First-principles data

Formula & Space group & Case & Method & Remark & Result & experimental value \\
\hline
HoFeGa₃ & P4/mmm & - & DFT-PBE & - & V/N 17 Å³/atom & - \\
4H-SnS₂ & - & - & PBE+D3(BJ) & - & Voigt–Reuss–Hill shear modulus 23.72 GPa; E_VRH 58.36 GPa; E − E(Fd3̄m) -4.10 meV atom⁻¹ & - \\
Nb2Cd3As4 & P-43m & - & DFT-r2SCAN & - & electronic density of states near the Fermi level (within about 0.2 eV) 0.667 states/eV per atom & - \\
In₅Al₂GaS₈ & C2 & - & DFT-PBEsol & - & V/N 23 Å³/atom & - \\
vacancy-ordered double perovskite Cs₂TeCl₆ & - & uniaxially strained by -0.8% along [110] & DFT-HSE06 & - & computed min. direct gap 3.730 eV & - \\
NiCu₂Hg & P4/mmm & - & PET-OMat-S (machine-learned potential) & - & lowest zone-centre optic mode frequency (negative when imaginary) 100.5 cm^-1 & - \\
B4 MgSe & - & - & DFT-r2SCAN & - & Debye temperature ΘD from the average sound velocity 261.1 K & - \\
GaAlO₃ & R3̄ & - & DFT-r2SCAN & - & enthalpy of formation -2.7 eV atom⁻¹ & - \\
Sn7C & P-43m & -1.5% biaxial strain in the (001) plane & DFT-r2SCAN & - & electronic density of states near the Fermi level (within about 0.2 eV) 0.256 states/eV per atom; strain energy 2.641 meV atom⁻¹; mean in-plane stress σ∥ (positive = tensile) -0.973 GPa & - \\
matlockite-type SrFCl & P4/nmm & +1.2% biaxial strain in the (001) plane & DFT-PBE & - & strain energy 1.145 meV atom⁻¹; mean in-plane stress σ∥ (positive = tensile) 0.727 GPa & - \\
YAgVO₄ & P4/nmm & - & PBE+U & - & enthalpy of formation -2.5 eV atom⁻¹ & - \\
ordered MgSe₀.₄Te₀.₆ & C2/m & - & DFT-PBE & doubtful & conduction-band effective mass 0.24 m_e & - \\
ZnReS₄ & P2/m & using the CrReS₄ cell parameters & DFT-PBEsol & - & electronic density of states near the Fermi level (within about 0.2 eV) 0.331 states/eV per atom & - \\
KCr₄O₈ & I4/m & - & DFT-r2SCAN & - & net magnetization 0.7 Bohr magnetons per atom & saturation moment per atom = 0.68 μB \\
TaNbCo₆Al₄ & Pmm2 & - & DFT-PBE & - & ρ 7.955 g/cm³; average distance from each atom to its closest neighbor 2.541 Å; lattice constant a 2.959 Å; b 5.878 Å; cell parameter along the c axis 8.825 Å; average distance from the Nb site to its 14 nearest neighbors 2.734 Å & - \\
Sr₂OI₂ & Cmmm & using the Ba₂OI₂ cell parameters & revPBE & - & computed energy band gap 2.5 eV & - \\
spinel In₂CdS₄ & - & - & LAK & - & conduction-band effective mass 0.18 m_e & electron mass = 0.19 m_e (single crystal, density-of-states mass from Seebeck and Hall measurements) \\
h-MgO & P6₃/mmc & -2.4% (112̄0) biaxial strain & DFT-PBE & - & out-of-plane strain normal to (112̄0) 2.771 % & - \\
Al₄TeSeS₂ & P3m1 & - & PET-MAD-S 1.6+D3(BJ) (machine-learned potential) & - & Voigt–Reuss–Hill shear modulus 18.37 GPa; E_VRH 45.84 GPa; elastic constant C11 96.40 GPa; elastic constant C12 25.69 GPa; elastic constant C13 8.47 GPa; elastic constant C33 34.45 GPa & - \\
CaBe₂As₂ & P3̄m1 & - & DFT-PBEsol & without LO-TO splitting & maximum zone-center phonon frequency (no LO-TO splitting) 469 cm^-1 & - \\
Ga₂Al₂P₃As & Cm & uniaxially strained by +1.5% along [001] & DFT-PBE & - & longest Ga–neighbour distance in the first coordination sphere 2.469 Å; ⟨ε⊥⟩ -0.326 % & - \\
ordered GeTe₀.₂₅Se₀.₇₅ & R3m & - & DFT (LDA) & - & V/N 23 Å³/atom & - \\
Co₉PtNi₂ & P4/mmm & +4.5% (001) biaxial strain & DFT (LDA) & - & electronic density of states near the Fermi level (within about 0.4 eV) 1.220 states/eV per atom; spin polarisation near the Fermi level -63.04 %; maximum local spin moment 1.710 μB & - \\
Cu8Sb3As & P4mm & - & DFT-PBEsol & - & enthalpy of formation 0.0 eV atom⁻¹ & - \\
Cr2HF & P-4m2 & - & MACE-MPA-0 (machine-learned potential) & not the ground state; doubtful: it relaxed to a cell whose proportions differ from the given one's by over 8% & V/N 18 Å³/atom & - \\
Nb₂CAs MAX phase & - & (0001) in-plane biaxial strain of +1.5%, no out-of-plane cell relaxation & TPSS & - & electronic density of states near the Fermi level (within about 0.2 eV) 0.344 states/eV per atom & - \\
InGaNAs & Pmm2 & (100) in-plane biaxial strain of -3%, no out-of-plane cell relaxation & DFT-PBEsol & - & computed energy band gap 0.0 eV & - \\
PdAu₂In₃ & R3m & pressurized to 8 GPa & DFT-r2SCAN & - & dilatation ΔV/V -7.134 % & - \\
InAlAsSb & Pmm2 & (001) in-plane biaxial strain of +2.4%, no out-of-plane cell relaxation & DFT-PBE & - & computed energy band gap 0.0 eV & - \\
ordered Sn₀.₅Si₀.₅O₂ & Pmn2₁ & -1.2% (001) biaxial strain & DFT-PBE & - & longest Si–neighbour distance in the first coordination sphere 1.904 Å; out-of-plane strain normal to (001) 1.299 % & - \\
BaMo₆S₈ & R3̄ & -1.6% (0001) biaxial strain & DFT-PBEsol & - & V/N 18 Å³/atom & unstrained BaMo6S8 (R-3): volume = 19.54 Å³/atom (177 K, diffraction) \\
HfMoN₂ & P6̄m2 & (112̄0) in-plane biaxial strain of +1.5%, no out-of-plane cell relaxation & optB88-vdW & - & electronic density of states near the Fermi level (within about 0.2 eV) 0.665 states/eV per atom; strain energy 10.14 meV atom⁻¹; mean in-plane stress σ∥ (positive = tensile) 9.459 GPa & - \\